Q: What does HSE06 hybrid DFT give for NaAlSnTeSe3 (P1) (at a pressure of 6 GPa)?
A: The calculated electronic band gap is 2.54 eV.

Task: estimate the DFT-LDA result for Sn7Sb (I-42m).
Answer: lowest ω_opt(Γ) (< 0 if imaginary) 33.46 cm⁻¹

Task: estimate the HSE06 hybrid DFT result for ordered Cd0.25Zn0.75Se (R3m) ((11-20) biaxial strain, ε = +1.2%).
Answer: calculated electronic band gap 1.73 eV
When Cd0.25Zn0.75Se (alloy, F-43m) is measured, the band gap is 2.46 eV (film, 15 K, photoluminescence).

Task: estimate the SCAN result for ZrFeRhGa (F-43m) (at a pressure of 12 GPa).
Answer: V/N 13.8 Å³ per atom

Task: estimate the PET-OMAD-S (machine-learned potential) result for ordered Ga0.5Al0.5P (R-3m) ((0001) biaxial strain, ε = +2%).
Answer: lowest ω_opt(Γ) (< 0 if imaginary) 54.04 cm⁻¹

Task: estimate the r2SCAN meta-GGA result for TiCuZnCd (Pmmm).
Answer: density of states within about 0.2 eV of the Fermi energy 0.693 states/eV per atom

Q: What does r2SCAN+D3(BJ) give for PbMnBr2I2 (C2/m)?
A: The V/N is 34.7 Å³ per atom.

Q: What does PET-OMat-S (machine-learned potential) give for HfWGa4 (F-43m)?
A: The lowest ω_opt(Γ) (< 0 if imaginary) is -40.40 cm⁻¹.

Q: What does r2SCAN meta-GGA give for LaCu2InO4 (P-3m1) ((0001) biaxial strain, ε = +3%)?
A: The V/N is 16.6 Å³ per atom.

Q: What does HSE06 hybrid DFT give for YLi5F8 (I-4m2) (in the unit cell of LaLi5F8) (remark: doubtful: two programs disagree under PBEsol)?
A: The calculated electronic band gap is 9.35 eV.

Task: estimate the RPA@r2SCAN result for CrB-type VB (remark: doubtful: it includes the strain energy of another functional's geometry).
Answer: formation energy from the elements -0.83 eV per atom
Experimentally, it has a formation enthalpy of -33.1 kcal/mol (298 K).

Q: What does r2SCAN meta-GGA give for Mg2Zn4Se4STe (P1)?
A: The direction-averaged hole mass mh (harmonic mean) is 0.379 m_e, the maximum zone-centre vibrational frequency of the computational cell is 336.5 cm⁻¹ and the E_mix (ref. Mg2Zn4S5Te and Mg2Zn4Se5Te, both P3) is -1.852 meV per atom.